First-principles data

formula  symmetry  system  method  remark  result  observed
Cr1 F6 Y1  Fm-3m, cubic  -  PET-OMat-S (machine-learned potential)  without LO-TO splitting  highest Γ-point phonon frequency 609 cm-1  -
TiMo2Al2  P4/mbm  -  DFT-PBEsol  -  lowest zone-center optical phonon frequency (negative if imaginary) 39.77 cm-1; basal-plane resistivity due to electron-phonon scattering at 300 K 86.35 micro-ohm cm; phonon-limited electrical resistivity ρc at 300 K 52.18 micro-ohm cm; λ 0.376; electronic MFP λe (T = 300 K) 4.151 nm  -
Ag1 Al1 O2  P63/mmc, hexagonal  -1% biaxial strain in the (0001) plane  r2SCAN0  -  calculated band-gap energy 3.9 eV  Ag1 Al1 O2 (Pna21): optical gap = 2.8 eV (give or take 0.1, at an unstated temperature, by diffuse reflectance, on a powder)
Al1 N1 Ti2  C2/m, monoclinic  -  DFT (r2SCAN)  -  unit-cell edge length a 5.146 angstrom; b lattice parameter 2.972 angstrom; lattice parameter c 7.102 angstrom; density 4.308 g/cm3; ⟨dNN⟩ 2.269 angstrom; average distance from Al to its 12 nearest neighbors 2.912 angstrom  Al1 N1 Ti2 (hexagonal H phase, P63/mmc): density = 4.29 g/cm³ (calculated from lattice parameters)
SrIr2As2  I4/mmm  on the lattice of SrNi2As2  DFT-PBEsol  -  near-Fermi-level density of states (DOS, window half-width ≈ 0.2 eV) 0.737 states/eV per atom; direction-averaged Drude plasma frequency 3.565 eV; free-carrier plasma energy in the ab plane 3.163 eV; Drude plasma energy ħω_p along the c axis 4.256 eV; directionally averaged resistivity–mean free path product 14.90 10⁻¹⁶ Ω m²; bulk resistivity × MFP, basal plane 16.20 10⁻¹⁶ Ω m²  -
Au1 Sr2  I4/mmm, tetragonal  -  r2SCAN+SOC  -  ⟨vF⟩ 4.222 10⁵ m/s  -
Cu1 F1 Sr1 Te1  P4/nmm, tetragonal  -  DFT-PBEsol  -  ε∞ (isotropic average) 6.931; isotropically averaged refractive index n(λ → ∞) 2.633  -
Co1 Cu1 Ga2 Ir2 Ti2  P-4m2, tetragonal  -  hybrid DFT (HSE06)  -  near-Fermi-level density of states (DOS, window half-width ≈ 0.2 eV) 0.431 states/eV per atom; spin polarization ratio near the Fermi energy 34.17 %; maximum spin magnetic moment on a single atom 1.749 Bohr magnetons  -
Pd1 V5  Cmmm, orthorhombic  -  PET-MAD-S 1.6 (machine-learned potential)  -  formation energy per atom -0.1 eV/atom  -
2H-SiC  P63mc, hexagonal  +3.6% shear strain between [11-20] and [1-100]  GFN1-xTB (tight binding)  without LO-TO splitting  highest Γ-point phonon frequency 713 cm-1  unstrained SiC (3-layer polytype, F-43m): highest zone-centre phonon = 795 cm⁻¹ (Raman)
Hf1 Pt1 Si1  F-43m, cubic  +2% uniaxial strain along [001]  DFT-PBEsol  -  strain energy per atom 3.068 meV/atom; uniaxial stress (tension positive) 2.791 GPa  -
Mo1 Zn7  Fm-3m, cubic  -  DFT-PBEsol  -  λ 0.254; electronic MFP λe (T = 300 K) 11.02 nm  -
NaCl-type MgSe  -  -  PBEsol+D3  -  calculated smallest valence-to-conduction band gap at the same k-point 2.666 eV  MgSe (zinc blende, F-43m): band gap = 4.05 eV (300 K)
Ba2SrLa3Ca6  I4mm  +3% biaxial strain in the (110) plane  DFT-PBEsol  -  cell volume per atom 44 A^3/atom  -
WTa3C4  Amm2  -  DFT-PBEsol  -  formation energy per atom 0.1 eV/atom  -
beta-PbO2  P42/mnm  -1.2% biaxial strain in the (100) plane  PET-OMAD-S (machine-learned potential)  -  lowest zone-center optical phonon frequency (negative if imaginary) 83.72 cm-1  -
Ni1 Ta2  P4/nmm, tetragonal  -  HISS+SOC  -  cell volume per atom 16 A^3/atom  Ni1 Ta2 (I4/mcm): volume = 15.69 Å³/atom (diffraction)
Ag1 Ca1 Ga2 Si1  Imm2, orthorhombic  -  hybrid DFT (HSE06)  -  calculated band-gap energy 0.0 eV  -
Al6 Cu1 Rh1  P4/mmm, tetragonal  -  DFT-PBEsol  -  near-Fermi-level density of states (DOS, window half-width ≈ 0.2 eV) 0.399 states/eV per atom  -
infinite-layer LaNiO2  -  -  WC  -  cell volume per atom 13 A^3/atom  -
Co1 F6 Ru1  R-3, rhombohedral  at 3 GPa  DFT (r2SCAN)  doubtful: the run may have ended in a false, metastable or unconverged electronic or spin state  near-Fermi-level density of states (DOS, window half-width ≈ 0.2 eV) 0.555 states/eV per atom; spin polarization ratio near the Fermi energy -100 %  -
Ag3 Ru5  Amm2, orthorhombic  on the lattice of Ru5Rh3  DFT-PBEsol  -  λ 0.573; electronic MFP λe (T = 300 K) 2.315 nm  -
Ta5Mn  P4/mmm  -  r2SCAN+rVV10  -  calculated band-gap energy 0.0 eV  -
Al2 In1 N6 Y3  C2/m, monoclinic  -  PET-MAD-S 1.6 (machine-learned potential)  -  formation energy per atom -1.2 eV/atom  -